Calculated properties

compound; symmetry; case; functional; remark; result; observed
BaSrTi2O6; Pm; +1.5% uniaxial strain along [100]; LDA+U; -; calculated bandgap 2.27 eV; Ba0.5Sr0.5TiO3 (alloy, Pm-3m): optical gap 3.05 eV (film, spin-coated at 5500 rpm on Si, annealed at 850 C, Tauc plot from reflectance)
ReRh; #123; +2% strain along [110], no Poisson relaxation; PET-OMAD-S (machine-learned potential); -; "total energy per atom referenced to zero strain 8.746 meV per atom; uniaxial stress σ (positive in tension) 9.780 GPa"; -
MoSTe; #160; -3% equibiaxial strain in (0001); PET-OMAD-S+D3(BJ) (machine-learned potential); -; frequency of the lowest Γ-point optical mode (negative values denote imaginary frequencies) 154.6 1/cm; -
Mg4O5Zn; #71; -; LDA; -; "density 4.433 g/cm3; mean nearest-neighbour distance 2.078 angstrom; lattice parameter a 2.954 angstrom; cell parameter along the b axis 4.172 angstrom; cell parameter along the c axis 14.75 angstrom; avg. NN distance at the Zn site (6 neighbors) 2.103 angstrom"; -
La2ScAlO6; I4/m; -; PBEsol; -; effective mass of electrons 0.68 m₀; -
AgBF4; #63; -; SevenNet-0+D3(BJ) (machine-learned potential); without LO-TO splitting; top zone-centre optical mode 1010 1/cm; -
Al4NiO7; #63; -; PBE+U; -; net magnetization 0.17 μ_B/atom; -
tetragonal Bi2Nb2O9Pb; -; -; PBE+D3(BJ); -; "lattice parameter a 3.925 angstrom; cell parameter along the c axis 24.68 angstrom; density 8.344 g/cm3; mean nearest-neighbour distance 2.113 angstrom; minimum first-shell distance around Pb 2.775 angstrom; distance from lead to the furthest atom in its first coordination sphere 2.794 angstrom"; a = 3.887, c = 25.53 Å (diffraction)
fcc Ni; -; -; PBEsol; -; incompressibility 228 GPa; bulk modulus 190 GPa (polycrystal, 300 K)
Al2MnNi; P4/mmm; -4.5% biaxial strain in the (100) plane; r²SCAN; -; net magnetization 0.67 μ_B/atom; unstrained Ni0.5Mn0.5Al (alloy, Pm-3m): saturation moment per atom 0.385 μB (4 K, vibrating sample magnetometry)
HfTiSi2; Pmmn; -; PBE; -; V/N 16.4 A^3/atom; -
CdHgS2; #156; P3m1 site ordering, fraction of unlike pairs = 17%; PBEsol; -; "density 6.234 g/cm3; mean nearest-neighbour distance 2.533 angstrom; lattice parameter a 4.146 angstrom; cell parameter along the c axis 20.25 angstrom"; -
O6Pb2TiZr; #99; -; PBE; -; V/N 14.1 A^3/atom; -
Bi2Ge2Te5; #8; -; PBE; -; calculated minimum vertical band gap 0.334 eV; -
ZrN; P63/mmc; -; PBEsol; -; density of electronic states g(E) within roughly 0.2 eV on either side of the Fermi level 0.263 states/eV per atom; -
BiBrO; #62; -; r2SCAN+D4; -; calculated bandgap 3.11 eV; BiBrO (matlockite (PbFCl type), P4/nmm): band gap 2.8 eV (approximate)
ReW3; #223; -; PBEsol; -; density of electronic states g(E) within roughly 0.2 eV on either side of the Fermi level 0.842 states/eV per atom; -
Mn3PtZn4; #65; ferromagnetic; PBE; -; net magnetization 1.15 μ_B/atom; -
InAl2As3; P3m1; +1.6% uniaxial strain along [0001]; GFN1-xTB (tight binding); without LO-TO splitting; top zone-centre optical mode 346 1/cm; -
H2PbSnV2; #25; -; PBE; -; "density of electronic states g(E) within roughly 0.2 eV on either side of the Fermi level 0.672 states/eV per atom; spin polarisation in the vicinity of the Fermi level 56.87 %; maximum local spin moment 2.172 μ_B"; -
CdLi4MgO4; #12; -; PBEsol; -; calculated bandgap 1.24 eV; -
TaTi; #65; +1% equibiaxial strain in (001); EAM (force field); without LO-TO splitting; top zone-centre optical mode 243 1/cm; -
CdCs2O6S2; #166; -; PBE+D3(BJ); doubtful: it includes the strain energy of another functional's geometry; E_f -1.54 eV atom⁻¹; -
Al2Mg3O6; #160; under 8 GPa pressure; PBE+D3; -; V/N 10.2 A^3/atom; -